Simulation summary

We ran r2SCAN+rVV10 on Cs2SrTa2O7 in I4/mmm and found that its formation energy is -3.02 eV per atom.

When F12 Fe3 Pd1 in C2/c is calculated with r2SCAN+U, the formation energy is -2.32 eV per atom.

We ran r²SCAN on Ba6 O17 V2 W2 in P6_3/mmc and found that its formation energy is -3.03 eV per atom.

We ran r²SCAN on Ga1 Mo2 O8 Rb1 in P-3 and found that its formation energy is -2.17 eV per atom.

In the lab, CaTiO3 (Pnma) shows a formation enthalpy of -1661 kJ/mol (298 K, Kubaschewski's thermochemical tables). When tetragonal calcium titanium trioxide in I4/mcm is calculated with r²SCAN, the formation energy is -3.43 eV per atom.

We ran GGA-PBE on CsAgO in I4/mmm and found that its formation energy is -0.78 eV per atom.

As measured, Na2S2O6 (phase not stated) has a formation enthalpy of -399.9 kcal/mol, or -1.734 eV/atom (298 K). When Na2S2O6 (disodium dithionate) in P321 is calculated with r²SCAN, the formation energy is -1.72 eV per atom.

When O5 Re1 Tl3 in P6_3mc is calculated with r²SCAN, the formation energy is -1.25 eV per atom.